Calculated properties

formula & symmetry & system & functional & remark & result & measured \\
\hline
GeTiO2Te & I4mm & - & DFT-r2SCAN & doubtful: it includes the strain energy of another functional's geometry & ΔHf -1.60 eV atom⁻¹ & - \\
K2InFeF6 & Fm-3m & - & DFT-r2SCAN & - & net magnetization 0.00 Bohr magnetons per atom & - \\
Lu2Ge2O5 & P-3m1, No. 164 & - & DFT-r2SCAN & - & calculated bandgap energy 0.95 eV & - \\
Hf2Zr2C3N & R-3m & - & MS2 & - & DOS within ~0.2 eV of EF 0.146 states/eV per atom & - \\
AuAlSn2O6 & Pmm2 & at 5 GPa & DFT-PBEsol & - & lattice parameter a 3.384 Å; b lattice parameter 9.189 Å; c-axis lattice parameter 3.950 Å; theoretical density 7.535 g/cm3; average nearest-neighbour interatomic distance 1.964 Å & - \\
SnGeSi2O8 & C2, No. 5 & under uniaxial strain of -1% in the [100] direction & DFT-PBE & - & lattice parameter a 7.200 Å; b lattice parameter 7.274 Å; c-axis lattice parameter 7.363 Å; theoretical density 3.234 g/cm3; average nearest-neighbour interatomic distance 1.684 Å; minimum first-shell distance around O 1.647 Å & - \\
LiLaSb2 & P4/nmm & -1.5% biaxial strain in the (001) plane & DFT-PBEsol & doubtful & DOS within ~0.2 eV of EF 0.166 states/eV per atom & - \\
1T-hafnium diselenide & - & biaxial ε∥ = -0.8%, (0001) plane & optB88-vdW & - & lowest Γ-point phonon frequency excluding acoustic modes (imaginary reported as negative) 92.61 cm⁻¹ & - \\
CuMn5O8 & I-4m2 & - & DFT-r2SCAN & - & largest on-site spin moment 4.420 μB & - \\
NaLaTi2O6 & Amm2 & - & DFT-PBEsol & - & V/N 11.6 Å^3/atom & - \\
Ga2Se2Te & R3m, No. 160 & - & PBE+D3(BJ) & - & V/N 23.0 Å^3/atom & Ga2Se2Te (I41md): volume = 28.26 Å³/atom (diffraction) \\
SnMg2Te3 & Immm, No. 71 & - & MACE-MPA-0+D3(BJ) (machine-learned potential) & - & Hill shear modulus 26.23 GPa; Young's modulus E in the Hill approximation 66.12 GPa; Poisson's ratio from the Hill-averaged bulk and shear moduli 0.261; longitudinal acoustic velocity (polycrystalline average) 3.810 km s⁻¹; transverse sound velocity vt of the polycrystalline aggregate 2.168 km s⁻¹; ΘD (elastic) 238.3 K & - \\
Sn3TiMg2O10 & Cm, No. 8 & biaxial ε∥ = +2.25%, (001) plane & DFT (LDA) & - & V/N 12.7 Å^3/atom & - \\
Ir3Si & Pm-3m, No. 221 & at the lattice parameters of Ni3Si & DFT-PBEsol & - & calculated bandgap energy 0.00 eV & - \\
ordered WGe0.5Si1.5 & Cm, No. 8 & - & DFT-r2SCAN & - & ΔHf -0.18 eV atom⁻¹ & - \\
ZrHfGe2O8 & P-4m2, No. 115 & - & DFT-PBE & - & hole conductivity effective mass (directional harmonic mean) 1.652 m_0 & - \\